Calculated properties

rev-vdW-DF2 run on L12 Pd3Fe, at p = 10 GPa finished: lowest optical phonon at the zone centre (negative if imaginary) = 144.2 cm⁻¹
CAM-B3LYP run on Na4H2O2BrCl (space group #6), uniaxial strain ε = -3% along [010] finished: volume = 16 Å³ per atom
r2SCAN meta-GGA run on 4H-SiC (space group #186), initial symmetry P63mc finished: calculated smallest direct gap = 3.789 eV [observed: SiC (cubic, F-43m): smallest direct gap 6.0 eV (300 K)]
HSE06 hybrid DFT run on coesite (SiO2) (space group #15) finished: calculated smallest direct gap = 7.927 eV [observed: SiO2 (P42/mnm): optical gap 8.75 eV (single crystal, 290 K, optical absorption threshold)]